Compound & Symmetry & System & measured & Method & Remark & Result \\
\hline
ordered Ta$_{0.5}$Nb$_{0.5}$C & R$\bar{3}$m & substitutional scandium impurity at the niobium site, 1 in 7 & - & PBE & - & density of states within about 0.4 eV of the Fermi energy 0.324 states/eV per atom \\
Hf2SSe2Te & P3m1 & I substituting for Te, 1 in 4 & - & vdW-DF2 & doubtful & density of states within about 0.4 eV of the Fermi energy 0.217 states/eV per atom \\
Ta3TiC4 & Pm-3m & - & - & r²SCAN+SOC & - & density of states within about 0.4 eV of the Fermi energy 0.292 states/eV per atom \\
FePbGeTaO6 & No. 216 & - & - & RPBE & - & density of states within about 0.4 eV of the Fermi energy 0.182 states/eV per atom; spin polarization P close to the Fermi level -5.39 %; maximum local spin moment 3.949 μB \\
Ti$_3$TaAl$_8$ & Imm2 & neutral titanium-site vacancy (site 3 of 3), 24-atom cell & - & rev-vdW-DF2 & - & density of states within about 0.4 eV of the Fermi energy 0.438 states/eV per atom \\
MoReS4 & Pmma & - & - & LDA (VWN) & - & density of states within about 0.4 eV of the Fermi energy 0.412 states/eV per atom \\
Nb$_4$CN & P2$_1$/m & substitutional hafnium impurity at the niobium site (next to 3 C), 12.5% Hf & - & r²SCAN+rVV10 & - & density of states within about 0.4 eV of the Fermi energy 0.386 states/eV per atom \\
Ru$_3$HgC & R$\bar{3}$m & - & - & RPBE & doubtful & density of states within about 0.4 eV of the Fermi energy 1.116 states/eV per atom; spin polarization P close to the Fermi level -12.22 % \\
HfSnS$_4$ & - & substitutional chlorine impurity at the sulfur site (next to 2 Hf and 1 Sn) in a sheet, 4.17% Cl & - & PBE & - & density of states within about 0.4 eV of the Fermi energy 0.079 states/eV per atom \\
ordered TaW$_{0.5}$Mo$_{0.5}$Se$_4$ & Pmm2 & neutral selenium-site vacancy (next to 2 Mo and 1 Ta), 24-atom cell & - & LAK & doubtful & density of states within about 0.4 eV of the Fermi energy 0.378 states/eV per atom \\
TaW$_2$MoSe$_8$ & Pmm2 & - & - & PBE+D3(BJ) & - & density of states within about 0.4 eV of the Fermi energy 0.258 states/eV per atom \\
ordered Si$_{0.5}$Ge$_{0.25}$Sn$_{0.25}$ & P3m1 & substitutional magnesium impurity at the tin site, 25% Mg & - & r2SCAN & - & density of states within about 0.4 eV of the Fermi energy 0.163 states/eV per atom \\
Pt3TeSSe4 & #8 & - & - & PBE+D3(BJ) & - & density of states within about 0.4 eV of the Fermi energy 0.281 states/eV per atom; ΔE$_{mix}$ vs. C2/m Pt$_3$S$_2$Se$_4$ and C2/m Pt$_3$Te$_2$Se$_4$ 4.347 meV atom⁻¹ \\
LaTiO$_3$ & R$\bar{3}$c & - & - & PBE & - & density of states within about 0.4 eV of the Fermi energy 0.444 states/eV per atom \\
ordered Hf$_{0.2}$Zr$_{0.8}$N & I4/m & neutral nitrogen self-interstitial, 30-atom cell & - & PBEsol & - & density of states within about 0.4 eV of the Fermi energy 0.274 states/eV per atom \\
ordered Hf$_{0.5}$Ti$_{0.5}$Ge$_{0.5}$Si$_{1.5}$ & C2 & - & - & r²SCAN+SOC & - & density of states within about 0.4 eV of the Fermi energy 0.312 states/eV per atom \\
TaMo$_3$CN$_3$ & P3m1 & - & - & revPBE+SOC & - & density of states within about 0.4 eV of the Fermi energy 0.344 states/eV per atom \\
Ta3Ru5B2 & P4/mbm & Ti substituting for Ta (8-fold site), 1 in 12 & - & r2SCAN & - & density of states within about 0.4 eV of the Fermi energy 0.178 states/eV per atom \\
ZrGa2-type TiAl$_2$ & - & neutral titanium-on-aluminum antisite (site 1 of 3), 36-atom cell & - & PBE & - & density of states within about 0.4 eV of the Fermi energy 0.588 states/eV per atom \\
Pt2Al3 & P-3m1 & neutral Pt-on-Al antisite (11-fold site), under -0.8% of biaxial strain in the (0001) plane, 45-atom cell & - & PBEsol & - & density of states within about 0.4 eV of the Fermi energy 0.223 states/eV per atom \\
L10 NiPt & P4/mmm & - & Ni0.5Pt0.5 (alloy, Fm-3m): ordered moment 0.28 μB (for Ni, magnetic diffuse neutron scattering) & LDA & - & density of states within about 0.4 eV of the Fermi energy 1.546 states/eV per atom; spin polarization P close to the Fermi level -39.37 %; maximum local spin moment 0.724 μB \\
WMo3Pt2Ag2 & Pm & - & - & PBE & - & density of states within about 0.4 eV of the Fermi energy 0.814 states/eV per atom \\
Heusler LiPd$_2$Ga & - & - & - & AM05 & doubtful & density of states within about 0.4 eV of the Fermi energy 0.361 states/eV per atom \\
CaCu$_2$O$_3$ & Pmmn & substitutional aluminum impurity at the copper site, 1 in 8 & - & PBE+D3(BJ) & - & density of states within about 0.4 eV of the Fermi energy 0.298 states/eV per atom \\
Ta$_2$HfAlC$_2$ & P$\bar{6}$m2 & substitutional gallium impurity at the aluminum site (next to 6 Al and 6 Ta), 1 in 6 & - & PBE & - & density of states within about 0.4 eV of the Fermi energy 0.355 states/eV per atom \\
ThRhAl & P31m & substitutional cobalt impurity at the rhodium site (next to 6 Al and 3 Th), 1 in 9 & - & PBEsol & - & density of states within about 0.4 eV of the Fermi energy 0.658 states/eV per atom \\
alpha-Ti & - & hafnium substitutional, 4.17% Hf & - & PBE & - & density of states within about 0.4 eV of the Fermi energy 1.171 states/eV per atom \\
ordered Ta$_{0.5}$Nb$_{0.5}$As$_{0.5}$P$_{0.5}$ & Imm2 & - & - & r2SCAN & - & density of states within about 0.4 eV of the Fermi energy 0.201 states/eV per atom \\
MgSnSb$_2$ & R3m & substitutional indium impurity at the tin site, 1 in 7 & - & PBEsol & doubtful & density of states within about 0.4 eV of the Fermi energy 0.244 states/eV per atom \\
AgInI$_4$ & P$\bar{3}$m1 & - & - & PBE+D3(BJ) & - & density of states within about 0.4 eV of the Fermi energy 0.771 states/eV per atom \\
NbMo & Cmmm & neutral molybdenum-site vacancy, under -1.5% of biaxial strain in the (100) plane, 32-atom cell & - & PBEsol & - & density of states within about 0.4 eV of the Fermi energy 0.761 states/eV per atom \\
Li3Zn & Fm-3m & Bi substituting for Zn, 1 in 8 & - & rSCAN & - & density of states within about 0.4 eV of the Fermi energy 0.371 states/eV per atom \\